Compound	Space group	System	Theory	Remark	Volume [Å³/atom]	expt.
Ni3Pb2Se2 shandite	-	-0.75% biaxial strain in the (10-10) plane	DFT (PBEsol)	-	18	unstrained Ni3Pb2Se2 (R-3m): volume 18.59 Å³/atom (diffraction)
CHfNTa	P3m1, #156	-	DFT (LDA)	-	11	-
TaN	P63/mmc	-1.5% biaxial strain in the (0001) plane	PET-OMat-S (machine-learned potential)	-	11	unstrained TaN (P63/mmc): volume 9.89 Å³/atom (diffraction)
lithium hafnium tungsten oxide Li2HfWO6	R3, #146	-4.5% uniaxial strain along [0001]	SevenNet-0 (machine-learned potential)	-	11	-
I6LiSbTl2	Fm-3m, #225	-	DFT (PBEsol)	-	38	-
silica	Pccn, #56	+1% biaxial strain in the (100) plane	non-SCC DFTB (tight binding)	-	13	unstrained SiO2 (P3121): volume 12.58 Å³/atom (diffraction)
titanium tin telluride TiSn3Te8	P-3m1, #164	-	PBE+D3(BJ)	-	29	-
thortveitite-type zinc pyrovanadate	-	-	DFT (PBE)	-	13	volume 12.71 Å³/atom (diffraction)
cobalt zirconium tin germanide Co6ZrSnGe5	P-6m2, #187	-	PET-OMat-S (machine-learned potential)	-	14	-
PdPb2	I4/mcm	at 2 GPa	EAM (force field)	doubtful: it relaxed to a cell whose proportions differ from the given one's by over 8%	24	PdPb2 (I4/mcm) at ambient pressure: volume 22.95 Å³/atom (diffraction)
zirconium aluminum carbide Zr3Al3C5	P63/mmc, #194	at 3 GPa	DFT (PBEsol)	-	12	-
In2GaBi3	Imm2	-	DFT (PBEsol)	-	36	-